Calculated properties

1. CsLiNb2O6 [R32]: PBE0@PBE calculated band gap 4.06 eV
2. cubic TeZn: GW (G0W0 from PBE) calculated band gap 2.31 eV [expt.: band gap = 2.26 eV (298 K)]
3. HLi4N [I4_1/a, no. 88], +2% biaxial strain in the (100) plane: revPBE+D3(BJ) calculated band gap 2.12 eV
4. ordered Mg0.5Cd0.5S0.5Se0.5 [R3m, no. 160]: DFT-HSE06 calculated band gap 1.70 eV
5. O6PbSr2Zr [Fm-3m, no. 225], at 5 GPa: DFT-r2SCAN calculated band gap 3.51 eV
6. ordered Mg0.75Zn0.25O [P4/mmm, no. 123], at 2.5 GPa: DFT-PBEsol calculated band gap 2.63 eV
7. MoNbSi4 [Amm2]: BLYP calculated band gap 0.00 eV
8. perovskite F3KMg [Pm-3m, no. 221]: GLLB-SC calculated band gap 13.04 eV
9. Cu3O4Zr [P2/m, no. 10], at 1.5 GPa: DFT-HSE06 calculated band gap 1.84 eV
10. Zr4V4W3Re [C2/m], -2% uniaxial strain along [100]: DFT-PBE calculated band gap 0.00 eV
11. AlB2N3 [R-3c, no. 167]: HSEsol calculated band gap 4.04 eV
12. rutile F2Zn: DFT-HSE06 calculated band gap 6.16 eV [expt.: band gap = 7.0 eV]
13. Co3FeNi3Pt [P4mm, no. 99], -0.5% biaxial strain in the (001) plane: DFT-PBE calculated band gap 0.00 eV
14. Li2O6TeZr [R3, no. 146]: HSE06@PBE calculated band gap 5.00 eV [expt.: optical gap = 4.06 eV (at an unstated temperature)]
15. BiSb5Tl6 [P-4m2, no. 115], on the lattice of In6Sb5Bi: DFT-PBE calculated band gap 0.00 eV
16. Mn2O8Sr3 [R-3m, no. 166]: PBEsol+U calculated band gap 1.58 eV
17. Ba2NbO6Ti [P4/mmm, no. 123]: AM05 calculated band gap 0.00 eV
18. HfO4Sn [Cmmm, no. 65]: DFT-PBEsol calculated band gap 2.29 eV
19. Cd4SeTe3 [R3m]: r2SCAN+rVV10 calculated band gap 0.78 eV
20. ordered GaSe0.25S0.75 [P3m1, no. 156], +1.5% biaxial strain in the (0001) plane, other dimensions held: GLLB-SC calculated band gap 1.95 eV
21. ordered Ge0.5Si2.5N4 [Pm, no. 6], -1.5% biaxial strain in the (001) plane: DFT-PBE calculated band gap 4.08 eV
22. Co9NbTaTi [Amm2, no. 38], -4.5% uniaxial strain along [001]: DFT-PBE calculated band gap 0.00 eV
23. CsGa7 [R-3m], -3% uniaxial strain along [1-100]: DFT-PBEsol calculated band gap 0.00 eV
24. BN2Sc [P-3m1, no. 164], on the lattice of AlBN2: DFT-HSE06 calculated band gap 0.00 eV